Computed values

* Bi3Ir4P4Sb [P1]: DFT (r2SCAN) electron effective mass 0.31 m_e
* Ge2Mg3O8Zn [P-3m1]: DFT (r2SCAN) formation energy from the elements -2.3 eV atom⁻¹
* geikielite (MgO3Ti) [R-3]: WC calculated bandgap 3.6 eV; vs experiment: band gap 3.7 eV (geikielite)
* Au4Bi4SiSn [Pm], biaxial ε_∥ = -0.75%, (001) plane: hybrid DFT (HSE06) electronic DOS in a window of about ±0.2 eV centered on the Fermi energy 0.301 states/eV per atom, energy relative to the unstrained structure 0.618 meV per atom, average in-plane stress (tensile positive) -0.513 GPa
* B2CaRu3 [P6/mmm]: DFT (LDA) electronic DOS in a window of about ±0.2 eV centered on the Fermi energy 0.972 states/eV per atom
* PtSn [P6_3/mmc], using the TiSn cell parameters: rVV10 lowest zone-centre optic mode frequency (negative when imaginary) 38.81 1/cm
* FSY [P-6m2]: HLE16 mean clamped-ion dielectric constant 5.293, long-wavelength index of refraction (isotropic average) 2.301, birefringence Δn (n_e − n_o) 0.082
* ordered Ga0.5Al0.5Bi [R3m]: SCAN electronic DOS in a window of about ±0.2 eV centered on the Fermi energy 0.052 states/eV per atom
* RhW [Pmma]: hybrid DFT (HSE06) formation energy from the elements -0.2 eV atom⁻¹
* CaPd2SiAs [Fmm2]: hybrid DFT (HSE06) electronic DOS in a window of about ±0.4 eV centered on the Fermi energy 0.350 states/eV per atom
* AsBe2Cs2P [P-6m2]: DFT (r2SCAN) average volume per atom 25 Å3/atom
* PbSSeSn [R3m], biaxial ε_∥ = +1.6%, (0001) plane: DFT (PBEsol) average volume per atom 26 Å3/atom
* rhombohedral graphite (C) [R-3m], +2% uniaxial strain along [11-20], other dimensions held: GFN1-xTB (tight binding) (remark: without LO-TO splitting) ω_max(Γ) 1449 1/cm; vs experiment: unstrained C (diamond, Fd-3m): highest zone-centre phonon 1332 cm⁻¹ (single crystal, T2g, Raman)
* C2NTaTi2 [P3m1]: hybrid DFT (HSE06) electronic DOS in a window of about ±0.2 eV centered on the Fermi energy 0.261 states/eV per atom
* Al3As6BiGa2 [P3m1]: DFT (r2SCAN) (remark: without LO-TO splitting) ω_max(Γ) 357 1/cm
* O2S [P2_12_12_1], [001], [010] shear strain component = +4.5%: PET-MAD-S 1.6+D3(BJ) (machine-learned potential) (remark: without LO-TO splitting) ω_max(Γ) 1322 1/cm; vs experiment: unstrained O2S (Aea2): highest zone-centre phonon 1322 cm⁻¹ (infrared absorption)
* Al2InN4Sc [P2/m], P = 2 GPa: DFT (PBEsol) calculated bandgap 1.8 eV
* Al2As3In2Sb [P-4m2]: hybrid DFT (HSE06) calculated direct band gap 1.026 eV
* Al2KRbSi2 [P4mm]: MACE-MPA-0 (machine-learned potential) elastic tensor component C44 12.29 GPa, Poisson's ratio ν_H in the Hill approximation 0.206, polycrystalline longitudinal sound velocity 3.730 km/s, isotropic aggregate V_S 2.270 km/s, elastic Debye temperature θ_D 250.2 K
* InO4P [I4_1/amd]: DFT (r2SCAN) length of lattice vector a 6.683 Å, c-axis length 5.913 Å, crystallographic density D_x 5.277 g/cm³, mean nearest-neighbour (NN) spacing 1.652 Å; vs experiment: InO4P (orthorhombic, Cmcm): density 4.9 g/cm³ (298 K)
* D022 Al3V: TM average volume per atom 14 Å3/atom
* AgIrSn4 [P4/mmm]: DFT (PBEsol) average volume per atom 23 Å3/atom
* AgInS4Zn2 [I-42m]: PBEsol+D3(BJ) calculated bandgap 1.2 eV; vs experiment: Ag0.5In0.5ZnS2 (alloy): optical gap 1.95 eV (solid solution of ZnS and AgInS2)
* AuCu2Ni [R3m]: N12 average volume per atom 13 Å3/atom
* CSSc2 [I-42d]: PET-OMat-S+D3(BJ) (machine-learned potential) (remark: doubtful: the cell is unstable against strain in DFT) elastic tensor component C11 243.8 GPa, elastic tensor component C12 82.18 GPa, elastic tensor component C13 55.28 GPa, elastic tensor component C33 73.76 GPa, elastic tensor component C44 20.82 GPa
* RbNa2H3 [Immm], +1.5% uniaxial strain along [001], other dimensions held: DFT (PBEsol) lowest zone-centre optic mode frequency (negative when imaginary) 72.24 1/cm
* AlGa2InS4Se2 [P1], ε = +2.4% along [010], all other strain components zero: hybrid DFT (HSE06) mean nearest-neighbour (NN) spacing 2.333 Å, shortest Se–neighbor distance in the first coordination shell 2.323 Å, maximum distance from Se to its first-shell neighbors 2.505 Å
* ordered InP0.25As0.75 [P-4m2]: DFT (r2SCAN) length of lattice vector a 4.286 Å, c-axis length 12.10 Å, crystallographic density D_x 5.343 g/cm³, mean nearest-neighbour (NN) spacing 2.616 Å
* AlPS4 [I-4]: r2SCAN+D4 (remark: doubtful) hole conductivity effective mass (directional harmonic mean) 0.954 m_e
* KGaGeS4 [I-4]: DFT (r2SCAN) average volume per atom 26 Å3/atom
* BeSTe2Zn2 [P6_3mc]: r2SCAN0 calculated direct band gap 2.453 eV
* AsNb [I4_1md]: DFT (PBEsol) elastic tensor component C44 94.83 GPa, Poisson's ratio ν_H in the Hill approximation 0.269, polycrystalline longitudinal sound velocity 6.154 km/s, isotropic aggregate V_S 3.461 km/s, elastic Debye temperature θ_D 444.7 K; vs experiment: Debye temperature 450 K (Weyl semimetal phase, single crystal, calorimetric, thermal relaxation calorimetry)